Calculated properties

compound; symmetry; system; measured; method; remark; theoretical band gap [eV]
TiPtAl2; #225; at 4.5 GPa; -; DFT-PBE; -; 0.00
PbAl2TiO6; #164; -; -; DFT-HSE06; -; 0.00
CuBO2; #14; -; -; DFT-HSE06; -; 3.14
AuInCl4; C2/m; -; -; DFT-HSE06; -; 2.23
Sr2NbTiO6; #123; under uniaxial strain of +2% in the [001] direction, other dimensions fixed; -; DFT-PBE; -; 0.00
α-quartz GeO2; P3221; -; band gap 6.6 eV (hexagonal, quartz type); DFT-r2SCAN; -; 3.86
Ru3PtTiSi5; #99; in the unit cell of Ru3PtNiSi5; -; DFT-PBE; -; 0.00
MoSSe; #187; -; MoSSe (P3m1): optical gap 1.78 eV (film, 1 layer, 0 K, photoluminescence of the neutral exciton); HSEsol; -; 1.13
Mo4SeTe7; P3m1; -; -; DFT-r2SCAN; -; 0.52
ZrW4Ti3Si8; #6; -; -; DFT-PBE; -; 0.00
AgCu2Sn; #38; (100)-plane biaxial strain: +1.5%; -; optB88-vdW; -; 0.00
As2Te3; -; sheet, +1.5% uniaxial strain along a shortest lattice vector; -; DFT-r2SCAN; -; 0.60
Mg3S2Se; P-3m1; -1% biaxial strain in the (11-20) plane; -; PW91; -; 2.06
SnSi2C3; #119; -; -; HSE06@PBE; -; 1.94
Al2NP; #156; (0001)-plane biaxial strain: -2%; -; DFT-HSE06; -; 0.00
SnSi3CGe3; #8; -; -; DFT-r2SCAN; -; 0.40
Ga4SbAs2P; #111; (001)-plane biaxial strain: +1%; -; DFT-PBE; -; 0.00
Ni2OS; #166; -; -; DFT-PBEsol; -; 0.00
GaSbTe2Se; -; nanosheet; -; DFT-PBEsol; -; 0.00
Nb2TiVS8; #8; (001) in-plane biaxial strain of +3%, no out-of-plane cell relaxation; -; DFT-HSE06; -; 0.00
ZrSe2; P63/mmc; -; ZrSe2 (phase not stated): band gap 1.2 eV (single crystal, 298 K, indirect, E perpendicular to c, optical transmission); r2SCAN+D3(BJ); doubtful: the gap is so narrow that the bands may be crossed or inverted; 0.06
zincblende Si0.5Ge0.5; #216; -; Si0.5Ge0.5 (alloy, amorphous): optical gap 1.45 eV (film, hydrogenated a-Si,Ge:H, about 50 at.% Ge, glow discharge, Tauc plot); DFT-HSE06; -; 1.10
Rb2Cs2PCl; #166; -; -; PBE+SOC; doubtful: the gap is so narrow that the bands may be crossed or inverted; 0.08
Hg2SnF6; #162; -; -; PBE+D3; -; 0.55